1. Sn2MnTe4 (space group #12): HISS (remark: doubtful: it relaxed to a cell whose proportions differ from the given one's by over 8%) volume 31.1 Å³ per atom
2. LiO (space group #189), +1% strain applied along the [1-100] axis: LDA volume 7.9 Å³ per atom; vs experiment: unstrained LiO (P63/mmc): volume = 8.37 Å³/atom (diffraction)
3. calcite CaCO3 (space group #167), pressurized to 5 GPa: GGA-PBEsol volume 11.5 Å³ per atom; vs experiment: CaCO3 (R-3c) at ambient pressure: volume = 12.25 Å³/atom (297 K, diffraction)
4. Sn3Te2Se (space group #164): MS1 volume 30.0 Å³ per atom
5. ScRhPtSn (space group #119): r²SCAN volume 16.9 Å³ per atom
6. Au2InSnSb2 (space group #160): HSE volume 25.5 Å³ per atom
7. Pb2OFI (space group #67): MS1 volume 24.4 Å³ per atom
8. Y3Fe2Cd (space group #123): r²SCAN (remark: doubtful: it relaxed to a cell whose proportions differ from the given one's by over 8%) volume 22.9 Å³ per atom
9. LuAsTe (space group #129): AM05 volume 23.0 Å³ per atom
10. NbVB8 (space group #12): GAM volume 8.1 Å³ per atom
11. Pb2Zn4S5Se (space group #160): vdW-DF-cx volume 24.7 Å³ per atom
12. Ti3Mo2Ge3C8 (space group P3m1): GGA-PBEsol volume 12.5 Å³ per atom
13. Lu2RuAgC (space group #123): vdW-DF2 volume 19.5 Å³ per atom
14. BSiPN4 (space group #146), +1.5% equibiaxial strain in (10-10): r2SCAN+D4 volume 11.9 Å³ per atom
15. Ca3Ag2Si (space group P4/mmm): LDA volume 22.2 Å³ per atom
16. LaLu3N2Se2F2 (space group #8), -1% equibiaxial strain in (010): r²SCAN volume 18.6 Å³ per atom